compound  symmetry  case  method  result  measured
TiHf$_{2}$B$_{6}$  P6/mmm  -  PBEsol  mean density of states in a window of roughly ±0.2 eV centred on E$_{F}$ 0.119 states/eV per atom; Hill shear modulus 256.5 GPa; isotropic Young's modulus in the Voigt–Reuss–Hill (VRH) scheme 579.3 GPa; elastic modulus C$_{11}$ 633.8 GPa; elastic modulus C$_{12}$ 65.83 GPa; elastic modulus C$_{13}$ 123.6 GPa  -
ScMoB$_{2}$  Amm2  -  LDA (VWN)  mean density of states in a window of roughly ±0.2 eV centred on E$_{F}$ 0.388 states/eV per atom; average band velocity magnitude at E$_{F}$ 4.206 10⁵ m/s  -
Ti$_{2}$V$_{2}$Pt  I4/mmm  -  HSE06  mean density of states in a window of roughly ±0.2 eV centred on E$_{F}$ 0.687 states/eV per atom  -
Pt$_{5}$In  P-62m  -  optB86b-vdW  mean density of states in a window of roughly ±0.2 eV centred on E$_{F}$ 1.091 states/eV per atom  -
K5NCl2  R-3m  -  rVV10  mean density of states in a window of roughly ±0.2 eV centred on E$_{F}$ 0.527 states/eV per atom  -
HfTiSe$_{2}$Te$_{2}$  P3m1  under biaxial strain of -2% in the (0001) plane  r2SCAN  mean density of states in a window of roughly ±0.2 eV centred on E$_{F}$ 0.288 states/eV per atom  -
TiTaNb$_{2}$N$_{4}$  P4mm  -  HSE06  mean density of states in a window of roughly ±0.2 eV centred on E$_{F}$ 0.366 states/eV per atom  -
FeB  Cmcm  under biaxial strain of +1.2% in the (001) plane  r²SCAN+rVV10  mean density of states in a window of roughly ±0.2 eV centred on E$_{F}$ 0.472 states/eV per atom; average band velocity magnitude at E$_{F}$ 3.798 10⁵ m/s; spin polarization near E$_{F}$ -48.63 %; max. atomic spin moment m$_{s}$ 2.076 μ_B; E$_{strained}$ − E$_{unstrained}$ 3.709 meV per atom; mean in-plane stress σ$_{∥}$ (positive = tensile) 6.120 GPa  unstrained FeB (Pnma): ordered moment 1.1 μB (for Fe, 4 K, magnetisation)